Formula	Symmetry	measured	Functional	Polycrystalline longitudinal elastic wave velocity vl [km s⁻¹]	Aggregate shear-wave velocity VS [km s⁻¹]	Debye characteristic temperature from elastic data [K]
Nb6C2N	P312, no. 149	-	PBEsol	7.375	4.048	563.5
Pt3Pd3Ag3In2Ga	Cmm2, no. 35	-	r²SCAN	3.993	1.826	241.6
Sr6ZrSe8	Fm-3m, no. 225	-	PET-OMAD-S (machine-learned potential)	4.274	2.582	271.7
LuCu4In	F-43m, no. 216	Debye temperature 305 K (calorimetric, relaxation calorimetry)	PET-OMat-S (machine-learned potential)	4.177	2.352	313.4